Formula, Symmetry, Case, Method, Remark, Average volume per atom [Å^3/atom], measured
MoSi6W2, "C222, no. 21", +0.5% equibiaxial strain in (001), PBE, -, 13.7, -
Nb3Ru4Ti, "P4/mmm, no. 123", -2.4% equibiaxial strain in (001), SevenNet-0 (machine-learned potential), -, 15.7, -
C3GeSi8, "Cm, no. 8", -1% uniaxial deformation along [001], PET-MAD-S 1.6 (machine-learned potential), -, 15.9, -
InGa2Sb3, P3m1, at 1.5 GPa, PET-MAD-S 1.6 (machine-learned potential), -, 30.0, -
CoRu, "R-3m, no. 166", -, MACE-MPA-0 (machine-learned potential), not the ground state, 12.6, -
CdSe2Zn, "R3m, no. 160", -, Stillinger-Weber (force field), -, 25.1, -
GeO8Si2Sn, "Pmmm, no. 47", +2% equibiaxial strain in (001), PET-MAD-S 1.6 (machine-learned potential), -, 9.6, -
C8PbSi7, "Pm, no. 6", -, r2SCAN, -, 11.2, -
BaGeO3 (barium germanate), "P6_3/mmc, no. 194", -, PBEsol, -, 13.9, -
Hf3N5Zr2, "Immm, no. 71", -3% uniaxial deformation along [010], PET-OMAD-S (machine-learned potential), -, 11.3, -
AgCoCu2, "Pmm2, no. 25", -1.6% uniaxial deformation along [001], EAM (force field), -, 13.3, -
TaNbC2, P-6m2, -1.5% biaxial strain in the (0001) plane, WC, -, 11.1, -
β-zinc pyrovanadate, -, -, MACE-MPA-0+D3(BJ) (machine-learned potential), -, 12.5, volume 12.71 Å³/atom (diffraction)
Cs2CuF6Sb, "P4/mmm, no. 123", at p = 2.5 GPa, PBEsol, -, 17.4, -
lonsdaleite germanium, -, -, GFN1-xTB (tight binding), -, 24.3, "Ge (Fd-3m): volume 22.64 Å³/atom (298 K, diffraction)"
Zr2Ti2Si3Ge, Pm, -, MACE-MPA-0 (machine-learned potential), -, 16.5, -